Simulation summary

| Compound | Space group | Case | Functional | Calculated direct band gap [eV] | measured |
|---|---|---|---|---|---|
| HfTi$_{2}$GeO$_{8}$ | No. 44 | - | DD-r2SCANH | 3.642 | - |
| Ba2SrNSb | P4/mmm | on the lattice of Ba2SrNBi | HSE | 0.358 | - |
| Cd$_{5}$S$_{2}$Se$_{3}$ | No. 160 | - | HSE | 1.539 | - |
| SrInSnH | No. 156 | - | B3PW91 | 1.483 | - |
| magnesium hexafluorostannate (MgSnF$_{6}$) | No. 225 | - | r2SCAN0 | 8.888 | - |
| Rb$_{2}$PdTeSe | No. 44 | - | r2SCAN0 | 3.064 | - |
| AuC2N3 | Cmcm | - | HSE06+D3 | 3.803 | - |
| CsCdAs | No. 129 | - | PBEsol+D3 | 0.218 | - |
| YAuSe$_{2}$ | No. 12 | - | r²SCAN | 2.590 | - |
| Bi$_{4}$O$_{7}$ | No. 2 | -1% biaxial strain parallel to (001) | GGA-PBEsol | 1.175 | unstrained Bi4O7 (P-1): band gap 1.82 eV (powder, UV-vis diffuse reflectance) |
| MgZnTe2 | R3m | - | HSE | 2.274 | - |
| TiSe$_{2}$Br$_{2}$ | No. 12 | - | HSE06+D3 | 1.805 | - |